| compound | space group | system | measured | functional | remark | result |
|---|---|---|---|---|---|---|
| CaLaZn2As2 | P-3m1 | - | - | optB88-vdW | - | average volume per atom 22.9 Å3/atom |
| In3Al2P5 | Imm2 | - | - | LDA | - | hole effective mass mh* harmonically averaged over directions 0.216 m0 |
| TaRuN2 | P321, no. 150 | - | - | WC | doubtful: it includes the strain energy of another functional's geometry | heat of formation -0.36 eV per atom |
| GeO2 | I4/m, no. 87 | - | GeO2 (rutile, P42/mnm): band gap = 4.68 eV | HSE06 | - | computed minimum direct band gap 4.971 eV |
| Co2NiAl | P4/mmm, no. 123 | -3% uniaxial strain along [110] | - | PET-OMat-S (machine-learned potential) | - | strain energy per atom 7.579 meV per atom; uniaxial stress (+ tensile, − compressive) -7.791 GPa |
| Ca2NF | I4_1/amd, no. 141 | - | - | PBEsol | - | heat of formation -2.11 eV per atom |
| ScCuTe2 | P-42_1m, no. 113 | - | - | r2SCAN | - | lowest ω_opt(Γ) (< 0 if imaginary) 48.81 cm^-1 |
| Mn7S3Te4 | Imm2, no. 44 | - | - | BLYP | not the ground state | total magnetic moment per atom 2.44 Bohr magnetons per atom |
| Ba2Mn4PbGe3 | Amm2, no. 38 | - | - | PBEsol | - | average volume per atom 21.2 Å3/atom |
| WIr2Ni | P4/mmm, no. 123 | - | - | PET-OMat-S (machine-learned potential) | - | average volume per atom 14.0 Å3/atom |
| ordered In0.8Ga0.2Sb | I-4, no. 82 | - | - | r2SCAN+D3(BJ) | - | heat of formation -0.21 eV per atom |
| Ga2Te5 | I4/m | - | Ga2Te5 (I4/m): smallest direct gap = 1.36 eV (film, optical absorption corrected for scattering) | MGGAC | - | computed band-gap energy 1.77 eV |
| Ge4Si3C | P3m1, no. 156 | - | - | OFR2 | - | computed band-gap energy 0.00 eV |
| Sn2PtS4Se2 | C2/m, no. 12 | - | - | rVV10 | - | lowest ω_opt(Γ) (< 0 if imaginary) 51.50 cm^-1 |
| A15 V3Sb | - | - | - | MS1 | doubtful: the average over energy may be far from the value at the Fermi level itself, and can even change the other way | near-Fermi-level density of states (DOS, window half-width ≈ 0.2 eV) 0.424 states/eV per atom |
| rutile WO2 | P42/mnm | - | - | r2SCAN+D3(BJ) | - | near-Fermi-level density of states (DOS, window half-width ≈ 0.4 eV) 0.268 states/eV per atom |
| KNaNb2O6 | R3m, no. 160 | - | Na0.5K0.5NbO3 (alloy, perovskite, Amm2): static permittivity = 415 (ceramic, 298 K, sintered with 5 mol% LiF) | PBEsol | - | static relative permittivity 60.6 |
| ZnSiN2 | P3m1, no. 156 | at 3 GPa | - | PBEsol on HSE06 bands + spin-orbit coupling | - | isotropically averaged electron mobility μe at 300 K 505.2 cm²/(V s); electron mobility in the ab plane at 300 K 541.5 cm²/(V s); μe along c at 300 K 432.6 cm²/(V s); hole mobility μh at 300 K (averaged over directions) 31.93 cm²/(V s); basal-plane hole mobility at 300 K 41.68 cm²/(V s); hole mobility along the c axis at 300 K 12.43 cm²/(V s) |
| Zn3S2Te | Imm2, no. 44 | - | - | MACE-MPA-0 (machine-learned potential) | - | average volume per atom 23.0 Å3/atom |
| CaPtAu2 | P4/mmm, no. 123 | - | - | PBEsol | - | Debye temperature from elastic constants 226.6 K |
| ordered InSe0.5S0.5 | P3m1, no. 156 | - | - | r2SCAN+D3(BJ)-ATM | - | average volume per atom 28.1 Å3/atom |
| BaIrSnO6 | P312, no. 149 | - | - | HSE06 | not the ground state | heat of formation -1.49 eV per atom |
| KCd2BO3BrCl | R3 | - | - | HSE06 | without LO-TO splitting | highest phonon wavenumber at q = 0 (without LO–TO splitting) 1264 cm^-1 |
| InAl3PAs3 | Pmm2 | - | - | r2SCAN+D3(BJ)-ATM | - | average volume per atom 23.3 Å3/atom |